Simulation summary

When trigonal Pb2Ag5O6 (space group P-31m) (-1% equibiaxial strain in (11-20)) is calculated with PET-OMat-S (machine-learned potential), the volume is 16 Å³/atom. When unstrained Pb2Ag5O6 (P-31m) is measured, the volume is 15.13 Å³/atom (diffraction).
When hexagonal AlBNP (space group P-6m2) is calculated with PBE+D3(BJ), the lattice constant a is 3.157 Å, the lattice constant c is 6.503 Å, the density is 2.449 g/cm³, the mean distance to the nearest neighbour is 1.822 Å, the shortest distance from P to its first shell of neighbours is 1.822 Å and the longest distance from P to its first shell of neighbours is 1.822 Å.
We ran MACE-MPA-0 (machine-learned potential) on orthorhombic In8NiAu (space group C222) (remark: without LO-TO splitting) and found that its highest zone-center phonon is 152 cm-1.
We ran PW91 on hcp Cu (space group P63/mmc) and found that its density of states within about 0.2 eV of the Fermi level is 0.318 states/eV per atom and its mean Fermi velocity is 9.821 10⁵ m/s.